At the r2SCAN+D4 level, C4H10N2O2 in Pnma shows a theoretical direct band gap of 4.846 eV. According to WC, TiCuInCl6 in P312 has a theoretical direct band gap of 0.342 eV. At the rev-vdW-DF2 level, rhombohedral Se in R-3 (at 1.5 GPa) shows a theoretical direct band gap of 0.808 eV. Experiment gives Se (P3221) at ambient pressure a smallest direct gap of 1.95 eV (at an unstated temperature). At the vdW-DF level, Sn2Au4Ba2SeS5Te2 in P1 shows a theoretical direct band gap of 0.916 eV.